Simulation summary

At the PBEsol level, GaAl3N4 [R-3m] (-3% biaxial strain in the (0001) plane) shows a calculated minimum direct band gap of 4.116 eV. Measurements on Al0.75Ga0.25N (alloy, wurtzite, P63mc) find a band gap of 5.25 eV (film, 300 K, deep-UV photoluminescence).
According to PBEsol, SrCo₂Pb₂ [I4/mmm] has a C33 of 94.17 GPa, a C44 of 24.95 GPa, a Poisson's ratio νH in the Hill approximation of 0.345, a longitudinal sound speed in the polycrystalline material of 3.265 km/s, a shear sound speed (polycrystalline) of 1.588 km/s and a Debye characteristic temperature from elastic data of 190.2 K.
According to r²SCAN, AlPS4 [I-4] has a CBM effective mass of 0.84 m₀.
According to r²SCAN, Ag2In2SeS3 [C2] (+1.5% biaxial strain in the (001) plane) (remark: without LO-TO splitting) has a highest Γ-point phonon frequency of 312 1/cm.
According to r2SCAN+D3(BJ), InAlSSe [Pm] has a volume per atom of 25.6 Å^3/atom.
At the SG4 level, L12 HfPt3 [Pm-3m] (-2.25% biaxial strain in the (001) plane, other dimensions held) (remark: without LO-TO splitting) shows a highest Γ-point phonon frequency of 195 1/cm.
At the r²SCAN level, RhPt₂ [P3̄m1] shows a volume per atom of 14.8 Å^3/atom.
According to PET-OMAD-S (machine-learned potential), Zr₄CN [I4̄m2] has a min. optical phonon freq. at Γ (imag. as negative) of 171.9 1/cm.